Calculated properties

- V2SiO4 (No. 51): Boltzmann equation in r2SCAN+U wave-like tunneling fraction of the lattice thermal conductivity at room temperature from the Boltzmann transport equation with r2SCAN+U 2.45 %, r2SCAN+U BTE mode-averaged phonon linewidth normalized by frequency at room temperature 0.64 %
- Y4Si3H4Br4F10 (No. 2): an independent-particle absorption spectrum (r2SCAN, shifted to HSE06's gap) theoretical energy of the absorption threshold above the fundamental gap 0.13 eV, birefringence at 589 nm 0.355, refractive index n (λ = 589 nm) 1.87
- AlSbO4 (No. 35), gap: G0W0, wavelength: 589, thickness: 500: G₀W₀@r2SCAN theoretical G0W0 band gap to which the spectrum is shifted 2.30 eV, bandgap calculated with G0W0 2.30 eV
- Tl2GeCl6 (No. 225): HSE06 theoretical minimum vertical gap between the valence and conduction bands 3.14 eV, theoretical band gap with SOC 2.72 eV
- PtCa2H2 (No. 164): HSE06 net magnetic moment μ 0.00 μ_B/atom
- Ag2SiTe3 (No. 9): r2SCAN modulus of elasticity in shear 14 GPa, elastic modulus (E) 38 GPa
- Sn6ZnMg5Sb12 (No. 82): r2SCAN net magnetic moment μ 0.00 μ_B/atom
- Al2GaN3 (No. 58): HSEsol theoretical band-gap energy 4.74 eV; vs measured: Al2GaN3 (alloy, P63mc): band gap 4.87 eV (film, optical transmittance and reflectance)
- α-quartz-type BPO4: r2SCAN+rVV10 mass density 3.10 g/cm3, formation energy ΔEcp relative to the most competing phases 18 meV/atom, energy of cohesion 6.04 eV atom⁻¹; vs measured: density 3.069 g/cm³ (quartz type, X-ray density)
- PdCa2Na7 (No. 123): r2SCAN mass density 1.68 g/cm3, formation energy ΔEcp relative to the most competing phases 26 meV/atom, energy of cohesion 1.72 eV atom⁻¹, density of states at the Fermi level 0.46 per eV per atom
- W8Pr4Si8C3 (No. 123): r2SCAN (remark: 4f moments left out) net magnetic moment μ 0.00 μ_B/atom
- Pt3MnO8 (No. 10): HSE06 theoretical band-gap energy 2.14 eV